We ran DFT-HSE06 on 2H-WTe2 (space group P63/mmc) (-0.8% uniaxial strain along [0001]) and found that its computed Eg is 1.23 eV. In the lab, WTe2 (1T' monolayer, Pmn21) shows a band gap of 0.06 eV (monolayer, film, doped, ARPES).
We ran DFT-r2SCAN on rhombohedral Ba2AuCuAl6 (space group R-3m) and found that its formation energy is -0.29 eV atom⁻¹.
When SrCu2SiAs (space group I4mm) (on the lattice of SrPd2SiAs) is calculated with HSE12s, the computed Eg is 0.00 eV.
We ran DFT-HSE06 on MgAg2GeSe4 (space group I-4) (+0.8% uniaxial strain along [100]) (remark: without LO-TO splitting) and found that its top zone-centre optical mode is 278 cm-1.